First-principles data

1. PtO2F2 [P-1]: r2SCAN+rVV10 volume 12.5 Å³ per atom
2. Cu2CaSnSSe3 [Cm]: PBE0+SOC computed band gap 2.24 eV
3. MgLu3O [Pm-3m], +1% isotropic strain within the (111) plane: r2SCAN+D4 density of states within about 0.2 eV of the Fermi level 0.490 states/eV per atom
4. Mn2PtGe [P4/mmm], -3.6% uniaxial strain along [100]: PBEsol lowest optical phonon at the zone centre (negative if imaginary) 130.0 cm⁻¹
5. ZnMoN2 [P6_3/mmc]: SevenNet-0 (machine-learned potential) shear modulus (Hill average) 100.6 GPa, Young's modulus (Hill average) 276.0 GPa, elastic constant C11 477.7 GPa, elastic constant C12 285.9 GPa, elastic constant C13 277.1 GPa, elastic constant C33 609.0 GPa
6. HgSe [P3221], -0.75% uniaxial strain along [1-100]: r2SCAN (remark: without LO-TO splitting) highest zone-center phonon frequency 227 cm⁻¹ [observed: unstrained HgSe (F-43m): highest zone-centre phonon 133 cm⁻¹ (90 K, Raman scattering)]
7. Ti3NiCu8 [P-3m1]: BEEF-vdW volume 13.3 Å³ per atom
8. ordered Mg0.2Hg0.8Se [I-4]: r2SCAN (remark: doubtful: the gap is so narrow that the bands may be crossed or inverted) computed smallest direct gap 0.112 eV
9. cubic Rb2GeF6 [Fm-3m]: HSE06@PBE computed smallest direct gap 8.654 eV
10. Sr2OTe [P4/nmm], on the lattice of Ba2OTe: r2SCAN (remark: doubtful: two programs disagree under PBEsol) mean distance to the nearest neighbour 2.755 Å
11. Cu2O (cuprous oxide) [Fm-3m]: optB88-vdW lowest optical phonon at the zone centre (negative if imaginary) -318.1 cm⁻¹
12. Cu3VS3Se [R3m]: r2SCAN lowest optical phonon at the zone centre (negative if imaginary) 87.43 cm⁻¹
13. Rh2ZnSi2 [P4/mbm]: SevenNet-0 (machine-learned potential) elastic constant C11 133.2 GPa, elastic constant C12 219.7 GPa, elastic constant C13 116.8 GPa, elastic constant C33 225.9 GPa, elastic constant C44 7.47 GPa
14. MgCdS2 [I-42d]: r2SCANh computed band gap 3.32 eV
15. KTlTeSe4 [Cm]: r2SCAN (remark: doubtful) hole mass (harmonic mean over directions) 0.719 m_e
16. Sr2PtH4 [I4/mmm], +1% isotropic strain within the (001) plane: HSE06 volume 15.0 Å³ per atom
17. ordered GeS0.2Se0.8 [C2/m]: PET-MAD-S 1.6 (machine-learned potential) lowest optical phonon at the zone centre (negative if imaginary) -117.3 cm⁻¹
18. In3AlP2As2 [P3m1]: CHGNet 0.3.0 (machine-learned potential) volume 26.0 Å³ per atom
19. Pb6HgSTe6 [R3m]: r2SCAN hole mass (harmonic mean over directions) 0.353 m_e
20. Al3BNP3 [Cm], at 4 gigapascals: HSE06 (remark: without LO-TO splitting) highest zone-center phonon frequency 750 cm⁻¹
21. CO2 (carbon dioxide) [Pna2_1]: PBEsol+D3 formation energy -1.16 eV per atom
22. LiLa2CuO2S2 [P-4m2], (100) plane strained biaxially by +1.6%, remaining dimensions unchanged: HSE06 computed band gap 3.27 eV
23. BeH2 (beryllium hydride) [I-42d]: GW (G0W0 from HSE06) computed band gap 7.73 eV
24. ScZrW4 [F-43m]: HSE06 bulk modulus 214 GPa